First-principles data

Compound  Space group  Functional  ΔH_f [eV atom⁻¹]  experiment
Co2O(AsO4)  #15  r²SCAN+U  -1.33  -
LiHF2  #122  PBE  -2.31  LiHF2 (R-3m): formation enthalpy -942.5 kJ/mol (298.15 K, National Bureau of Standards evaluation of thermochemical data)
Rb2MnPdCl6  #123  r²SCAN+U  -1.61  -
MnCo2Ge2  #164  r2SCAN  -0.08  -
CoBr2Cl2  #164  r²SCAN+rVV10  -0.54  -
SnF2  C2/c  HSE06+D3  -2.29  SnF2 (monoclinic, C2/c): formation enthalpy -649 kJ/mol
CaCuN  #131  r2SCAN  -0.66  -
Ca9Si3Sb2  #62  r2SCAN  -0.73  -
Tl3F7  #15  r²SCAN+rVV10  -2.00  -
MgTe2  #113  rev-vdW-DF2  -0.47  -
LaZr2Zn9  #166  r2SCAN  -0.36  -
K3Sc4S8  #166  r2SCAN  -1.94  -
LaRhGe  #62  r2SCAN  -0.94  -
LiIrSi  #129  PBE  -0.60  -
tetradymite-type Sb2Te2Se  R-3m  r²SCAN+D4  -0.19  -
Ni(OH)2  R-3m  r²SCAN+rVV10  -1.12  Ni(OH)2 (α): formation enthalpy -529.7 kJ/mol, or -1.098 eV/atom (298 K)
Sr2ThO4  #139  r²SCAN+rVV10  -3.27  -
RbNa2NbO4  #121  r2SCAN  -2.39  -
K6AsI3  #163  PBE  -0.96  -
GdRu3Si2  #191  r2SCAN  -0.68  -
Na2Y3CuGe3  #38  r2SCAN  -0.60  -
Cs5S2Cl  #19  r2SCAN  -1.46  -
Y2PtSn  #11  r2SCAN  -1.12  -
MgTi2H6  #164  PBE  -0.38  -